crystal & symmetry & functional & result & experiment \\
\hline
L10 VRh & - & DFT-PBEsol & volume per atom 13.2 A^3/atom & volume 13.58 Å³/atom (diffraction) \\
CdCr$_2$TiO$_6$ & R3, rhombohedral & DFT-PBEsol & lowest optical phonon frequency at Γ (imaginary shown as negative) 108.0 cm⁻¹ & - \\
Al$_3$InP$_4$S$_{12}$Se$_4$ & P1, triclinic & DFT-r2SCAN & harmonic average of the effective mass of holes over crystal directions 0.993 m0; 50th-percentile optical transition energy 6.306 eV & - \\
RuCo$_4$NiGa$_2$ & R$\bar{3}$m, rhombohedral & DFT-r2SCAN & mean density of states in a window of roughly ±0.2 eV centred on E$_F$ 0.263 states/eV per atom; spin polarization near the Fermi level 43.84 %; max. atomic spin moment m$_s$ 1.607 μ_B & - \\